Simulation summary

formula  symmetry  system  functional  remark  result  measured
MnCaS2O8  C2/m  -  PBEsol  -  cell volume per atom 12.9 Å^3/atom  -
Zn4Si  Im-3m  -  PET-MAD-S 1.6 (machine-learned potential)  -  compression modulus 71 GPa  -
PtCaAs2O8  C2/m  -  PBEsol  without LO-TO splitting  maximum zone-center phonon frequency (no LO-TO splitting) 913 cm^-1  -
VInO4-V  -  +3% biaxial strain in the (001) plane, other dimensions held  HSE06  -  calculated lowest direct bandgap 2.975 eV  -
ZnCdCaTe2Se  C2  -  PBEsol  -  cell volume per atom 32.2 Å^3/atom  -
RuZnAs  P-62m  -  r²SCAN  -  cell volume per atom 14.9 Å^3/atom  -
low-pressure Mg3BN3  -  -3% biaxial strain in the (0001) plane  PBEsol  without LO-TO splitting  maximum zone-center phonon frequency (no LO-TO splitting) 1839 cm^-1  -
MgCdC2N4  R-3m  2 + 2 superlattice  vdW-DF  -  heat of formation -0.48 eV per atom  -
Hf3N  R-3c  -  PET-MAD-S 1.6 (machine-learned potential)  -  cell volume per atom 17.1 Å^3/atom  -
LiLuNiSn  F-43m  -2% biaxial strain in the (001) plane  SevenNet-l3i5 (machine-learned potential)  -  strain energy 4.921 meV/atom; average of the two in-plane principal stresses (tension taken as positive) -2.341 GPa  -
V2NbS6  R-3  -  rVV10  -  lowest ω_opt(Γ) (< 0 if imaginary) -43.14 cm^-1  -
Pb2Cd2P3Sb  C2  -  r²SCAN  without LO-TO splitting  maximum zone-center phonon frequency (no LO-TO splitting) 291 cm^-1  -
PbMg2GeN4  Pmn21  on the lattice of Mg2SnGeN4  r²SCAN  doubtful  ε_s 10.5  -
Zn3AgIr2  Cmmm  -  HSE06  -  lowest ω_opt(Γ) (< 0 if imaginary) 62.77 cm^-1  -
InScS2  R3m  -  PBEsol  -  heat of formation -1.35 eV per atom  -
Ag2PdY3  P-3m1  -  HSE12s  -  lowest ω_opt(Γ) (< 0 if imaginary) 39.96 cm^-1  -
TlNaRb2I4  P2/m  -  r2SCAN+rVV10+SOC  -  calculated lowest direct bandgap 3.418 eV  -
Sn3NiBa  I4mm  -  PBEsol  -  cell volume per atom 24.8 Å^3/atom  -
VCu3S2Te2  Cmm2  -  PET-OMAD-S (machine-learned potential)  -  compression modulus 41 GPa  -
InRu2Lu3  P4/mmm  -  r²SCAN  -  cell volume per atom 20.4 Å^3/atom  -
TaVSn  Imma  -  LAK  -  DOS within ~0.2 eV of E_F 0.571 states/eV per atom  -
BeLi2Si  F-43m  -  PBEsol  doubtful  average electronic part of the relative permittivity 18.75; direction-averaged n(0) 4.330  -
Al2AsSb  P3m1  -0.5% biaxial strain in the (0001) plane  MACE-MPA-0 (machine-learned potential)  -  cell volume per atom 26.2 Å^3/atom  -
CsRbLi2TiSe4  P2  -  r2SCAN+D3(BJ)  -  heat of formation -1.50 eV per atom  -
BaSrSeSO8  P3m1  +1% biaxial strain in the (10-10) plane  HSE06+BSE  -  E_b^exc of the direct-exciton ground state 2.281 eV; index of refraction at 589 nm (excitons included) 1.660  -
La2YMgO  P4/mmm  -  PBEsol  -  compression modulus 64 GPa  -
PdCo2Y3  P4/mmm  -  PBEsol  -  net magnetic moment μ 0.16 μB/atom  -
Zn2CaSrCl8  I-4  -  LDA  -  hole conductivity effective mass (directional harmonic mean) 1.610 m_0  -
Bi2OS2  Ibam  +4.5% shear strain between [100] and [001]  HSE06  -  calculated energy band gap 2.11 eV  unstrained Bi2OS2 (tetragonal layered, CeOBiS2 type, P4/nmm): band gap = 0.99 eV (powder, diffuse reflectance)
TlYSe2  P63/mmc  -1% biaxial strain in the (0001) plane  HSE06  -  calculated energy band gap 1.80 eV  -
Re3Nb  P42/mmc  -  HSE06  -  calculated energy band gap 0.00 eV  -
F  P63/m  -  HSE06+D3  without LO-TO splitting  maximum zone-center phonon frequency (no LO-TO splitting) 1099 cm^-1  -